First-principles data

Calculations on a nanosheet of YAsS4 in P-1, #2 (1 layer) with DFT (LDA) yield a conduction band minimum below the vacuum level of 5.19 eV.
With DFT-HSE06, we obtain for the (100) surface of CuIn2AsS2 in I-4m2 (10.2 Å film) a conduction band minimum below the vacuum level of 4.47 eV.
Calculations on a (10-10) slab of V2RuBaO8 in P-3m1, #164 (9.5 Å film) with DFT-HSE06 (remark: doubtful) yield a conduction band minimum below the vacuum level of 5.03 eV.
Calculations on a sheet of RhNbSe2Te2 in Pm (1 layer) with MVS (remark: doubtful) yield a conduction band minimum below the vacuum level of 5.33 eV.
With mBEEF, we obtain for a (11-20) slab of Cd3MgSTe3 in P3m1, #156 (4.5 Å film) a conduction band minimum below the vacuum level of 3.25 eV.
Calculations on the (101) surface of MgZrN2 in I41/amd (16.0 Å film) with DFT (LDA) yield a conduction band minimum below the vacuum level of 3.54 eV.
With DFT-r2SCAN, we obtain for a (11-20) slab of Sr3SSe2 in P-3m1, #164 (8.7 Å film) a conduction band minimum below the vacuum level of 1.81 eV.
With DFT-HSE06, we obtain for a (100) slab of TiMgO3 in P-1, #2 (20.1 Å film) a conduction band minimum below the vacuum level of 1.28 eV.
With optPBE-vdW, we obtain for the (110) surface of Ag2CdSiS2Se2 in Fmm2 (11.3 Å film) a conduction band minimum below the vacuum level of 5.08 eV.
With DFT (LDA), we obtain for a nanosheet of CaOBr in C2/m, #12 (2 layers) a conduction band minimum below the vacuum level of 5.16 eV.
Calculations on a (001) slab of CdTe in Pnma, #62 (15.3 Å film) with PBEsol+D3(BJ) yield a conduction band minimum below the vacuum level of 4.02 eV. In the lab, CdTe (F-43m) shows an electron affinity of 4.28 eV.
Calculations on a (100) slab of Zn2SnCdTe4 in I-4, #82 (16.3 Å film) with DFT-HSE06 yield a conduction band minimum below the vacuum level of 4.07 eV.